Calculated properties

At the GGA-PBEsol level, tetragonal GeTiO4 in I41md (remark: doubtful: it includes the strain energy of another functional's geometry) shows a ΔEf of -2.42 eV atom⁻¹.
According to WC, Li2NbOsO6 in R3 has an electronic DOS in a window of about ±0.2 eV centered on the Fermi energy of 0.426 states/eV per atom, a spin polarization near the Fermi level of 44.13 % and a highest spin magnetic moment among all atomic sites of 1.095 μ_B.
At the GGA-PBEsol level, monoclinic copper scandium aluminum oxide (Cu2ScAlO4) in P2/m (remark: without LO-TO splitting) shows an ω_max(Γ) of 719 1/cm.
According to r²SCAN, hexagonal Tl-Bi compound TlBi2 in P6/mmm has a mean atomic volume of 32.0 Å³ per atom.
When Sr2GaNbO6 (I4/m) is measured, the band gap is 3.8 eV (powder, diffuse reflectance). At the rSCAN level, Sr2GaNbO6 in Fm-3m shows a calculated direct gap Eg,dir of 3.824 eV.
At the PBE+D3(BJ) level, monoclinic In2B4N3P3 in Cm shows an electronic DOS in a window of about ±0.4 eV centered on the Fermi energy of 0.173 states/eV per atom.
According to r²SCAN, monoclinic lanthanum yttrium niobium oxide (LaYNb2O8) in P2 ((100) plane strained biaxially by +0.75%) has a unit-cell parameter a of 5.168 Å, a b of 5.617 Å, a unit cell dimension c of 5.451 Å, a mass density of 5.714 g cm⁻³, an average nearest-neighbor distance of 1.983 Å and a shortest bond length from Nb to its first coordination sphere of 1.852 Å.
According to GGA-PBEsol, orthorhombic hafnium ruthenium iridium oxide (HfRu2IrO8) in Pmmm ((100) plane strained biaxially by +1.5%) has an electronic DOS in a window of about ±0.4 eV centered on the Fermi energy of 0.596 states/eV per atom.
At the GGA-PBEsol level, orthorhombic MnGeO4 in Cmmm (remark: not the ground state) shows a net spin moment of 0.50 μB per atom.
At the MACE-MPA-0 (machine-learned potential) level, monoclinic Hg5S4Se in Cm shows a mean atomic volume of 27.9 Å³ per atom.
According to GW (G₀W₀@PBE), rock-salt MgS in Fm-3m (+2.25% biaxial strain in the (111) plane) has a calculated direct gap Eg,dir of 4.768 eV.
According to GGA-PBE, hexagonal Cu2SbBi in P-6m2 has a ΔEf of 0.06 eV atom⁻¹.
According to MACE-MPA-0 (machine-learned potential), GaAlO3 in R32 (-3.6% biaxial strain in the (11-20) plane, other dimensions held) has an elastic strain energy of 41.90 meV/atom and a mean in-plane stress σ∥ (positive = tensile) of -21.68 GPa.
At the GGA-PBE level, rhombohedral lithium tungsten oxide (LiWO3) in R-3c (fixed LiOsO3 cell) shows an electronic DOS in a window of about ±0.2 eV centered on the Fermi energy of 0.307 states/eV per atom.
According to GGA-PBE, cubic KCsTeCl6 in F-43m (uniaxial [110] strain of +1%) has an elastic strain energy of -0.030 meV/atom and a tension-positive uniaxial stress of 0.120 GPa.
At the LDA level, orthorhombic tantalum titanium silicide (TaTiSi2) in Cmmm shows a unit-cell parameter a of 3.511 Å, a b of 4.452 Å, a unit cell dimension c of 7.444 Å, a mass density of 8.135 g cm⁻³, an average nearest-neighbor distance of 2.539 Å and a shortest bond length from Si to its first coordination sphere of 2.519 Å.
When WAl2 (P6422) is measured, the bulk modulus is 168 GPa (powder X-ray diffraction in a diamond-anvil cell to 31.5 GPa). According to SevenNet-0 (machine-learned potential), hexagonal W-Al compound WAl2 in P6222 (fixed WSi2 cell) has a B0 of 222 GPa.
Measurements on Sb2SeTe2 (R-3m) find a = 4.178, c = 29.896 Å (rhombohedral tetradymite, 300 K, hexagonal setting, powder XRD). At the rev-vdW-DF2 level, tetradymite-type Sb2SeTe2 shows a unit-cell parameter a of 4.228 Å, a unit cell dimension c of 29.88 Å, a mass density of 6.222 g cm⁻³ and an average nearest-neighbor distance of 3.011 Å.
At the GGA-PBE level, tetragonal strontium vanadium oxide (Sr4V3O10) in I4/mmm ((001) plane strained biaxially by -0.5%) shows an out-of-plane strain ε⊥ for the (001) orientation of 0.444 %.
According to rev-vdW-DF2, rhombohedral cadmium mercury sulfide (CdHgS2) in R3m has a ΔEf of -0.29 eV atom⁻¹.
At the GGA-PBE level, cubic Ba2SbTaO6 in Fm-3m shows a ΔEf of -2.53 eV atom⁻¹.
At the HSE06@PBE level, tetragonal tungsten molybdenum oxide (WMoO6) in P4mm shows a calculated energy gap of 1.81 eV.
At the r²SCAN level, trigonal copper cadmium gallium oxide (CuCdGaO3) in P3m1 (at p = 12 GPa) shows a calculated energy gap of 0.00 eV.
Experiment gives SiO2 (amorphous) an electron mass of 0.5 m_e (film, tunnelling effective mass, thermally grown thin oxide, Fowler-Nordheim tunnelling). According to GGA-PBEsol, triclinic SiO2 in P1 ((001) plane strained biaxially by +1%) has an electron effective mass of 0.58 m_e.
According to PET-MAD-S 1.6 (machine-learned potential), an ultrathin sheet of tantalum platinum sulfide (TaPtS4) (+3% in-plane biaxial strain) (remark: without LO-TO splitting) has an ω_max(Γ) of 324 1/cm.
At the r²SCAN level, IrNiCu2 in Pmm2 (remark: doubtful: it includes the strain energy of another functional's geometry) shows a ΔEf of 0.10 eV atom⁻¹.
At the rev-vdW-DF2 level, Cd4SSe3 in Pmm2 (at 2 GPa) shows a mean atomic volume of 21.8 Å³ per atom.
At the r²SCAN level, rhombohedral Zr2Si4C5 in R-3m shows an electronic DOS in a window of about ±0.4 eV centered on the Fermi energy of 0.198 states/eV per atom.
According to LDA (VWN), orthorhombic W-Mo compound WMo2 in Fmmm has an electronic DOS in a window of about ±0.2 eV centered on the Fermi energy of 0.584 states/eV per atom and a mean magnitude of the group velocity on the Fermi surface of 7.338 10⁵ m/s.
At the GGA-PBEsol level, tetragonal barium strontium bismuth chloride (BaSrBiCl) in P4/mmm (remark: without LO-TO splitting) shows an ω_max(Γ) of 126 1/cm.
According to MACE-MPA-0 (machine-learned potential), GeSi5C5Sn in P3m1 has a mean atomic volume of 12.7 Å³ per atom.
According to PBE+D3, tetragonal Cd2Ag4CS2 in P4/mmm (at p = 1.5 GPa) (remark: doubtful) has an electronic DOS in a window of about ±0.2 eV centered on the Fermi energy of 0.370 states/eV per atom.